First-principles data

With PET-OMat-S (machine-learned potential), we obtain for ordered Sc₀.₅In₀.₂₅Al₀.₂₅N (space group #8) a compression modulus of 192 GPa. Calculations on ordered In₀.₅Ga₀.₃₇₅Al₀.₁₂₅N (space group #6) with MACE-MPA-0 (machine-learned potential) yield a compression modulus of 123 GPa. With PBEsol, we obtain for titanium carbide (space group #194) a compression modulus of 208 GPa. Experiment gives TiC (cubic, Fm-3m) a bulk modulus of 242 GPa (polycrystal, 293 K). Calculations on ReCoNiAl (space group #99) with SevenNet-l3i5 (machine-learned potential) yield a compression modulus of 272 GPa. With PBE, we obtain for GaBAs₂ (space group #115) a compression modulus of 87 GPa. With MACE-MPA-0 (machine-learned potential), we obtain for Ti₅NbN₆ (space group #164) a compression modulus of 257 GPa. With optB88-vdW, we obtain for PbSrF₄ (space group #166) a compression modulus of 79 GPa. Calculations on TiNb₂N₃ (space group #164) with PET-OMAD-S (machine-learned potential) yield a compression modulus of 288 GPa. With MACE-MPA-0 (machine-learned potential), we obtain for YBiO₄ (space group #141) a compression modulus of 98 GPa. Calculations on Zn3InScO6 (space group R3m) with MACE-MPA-0 (machine-learned potential) yield a compression modulus of 129 GPa. With PBE+D3(BJ), we obtain for Bi2OSe2 (space group P4/nmm) a compression modulus of 64 GPa. With PBE+D3(BJ), we obtain for TiS2 (space group P-3m1) a compression modulus of 46 GPa. As measured, it has a bulk modulus of 45.9 GPa (by x-ray diffraction under pressure). With PET-OMat-S (machine-learned potential), we obtain for TiMoCoNi (space group F-43m) a compression modulus of 189 GPa. With PET-OMAD-S (machine-learned potential), we obtain for GaAlP2 (space group P-4m2) a compression modulus of 81 GPa. With PBEsol, we obtain for cobalt (space group #225) (remark: doubtful) a compression modulus of 237 GPa. In the lab, it shows a bulk modulus of 182 GPa (300 K). Calculations on WO3 (space group Pm-3m) with r2SCAN yield a compression modulus of 256 GPa. When WO3 (P21/c) is measured, the bulk modulus is 27 GPa. Calculations on ordered CuInSe₀.₅S₁.₅ (space group #5) with PBEsol yield a compression modulus of 73 GPa. With PET-MAD-S 1.6 (machine-learned potential), we obtain for ordered Sc₀.₇₅In₀.₂₅N (space group #221) a compression modulus of 197 GPa. With PBEsol, we obtain for BAlP₂ (space group #115) a compression modulus of 116 GPa. Calculations on ordered W₀.₇₅Mo₀.₂₅O₂ (space group #187) with r2SCAN+rVV10 yield a compression modulus of 118 GPa. Calculations on Al₃P₂As (space group #156) with PBE yield a compression modulus of 77 GPa. With PET-MAD-S 1.6 (machine-learned potential), we obtain for ordered Hf₀.₅Ti₀.₅IrSi₂ (space group #6) a compression modulus of 127 GPa. Calculations on CoPt₂Fe (space group #166) with PET-OMat-S (machine-learned potential) yield a compression modulus of 181 GPa. With PET-OMAD-S+D3(BJ) (machine-learned potential), we obtain for Al₃SbAs₂ (space group #156) a compression modulus of 64 GPa. Calculations on magnesium tin nitride (space group #156) with PET-OMat-S+D3(BJ) (machine-learned potential) yield a compression modulus of 120 GPa. With PBE, we obtain for wurtzite gallium arsenide a compression modulus of 56 GPa. In the lab, GaAs (F-43m) shows a bulk modulus of 75.5 GPa. With PET-OMat-S (machine-learned potential), we obtain for alpha-tin a compression modulus of 34 GPa. When it is measured, the bulk modulus is 42.5 GPa (semiconducting form). Calculations on GaVC₂ (space group #160) with PET-OMat-S (machine-learned potential) yield a compression modulus of 155 GPa. Calculations on MgZnO2 (space group R-3m) with PET-MAD-S 1.6 (machine-learned potential) yield a compression modulus of 170 GPa. With GFN1-xTB (tight binding), we obtain for alpha-titanium a compression modulus of 155 GPa. As measured, it has a bulk modulus of 105.1 GPa (α (hcp)). With PBEsol, we obtain for PbGeC₂ (space group #156) a compression modulus of 130 GPa. Calculations on Ga₆AlP₂As₅ (space group #8) with SevenNet-l3i5 (machine-learned potential) yield a compression modulus of 65 GPa.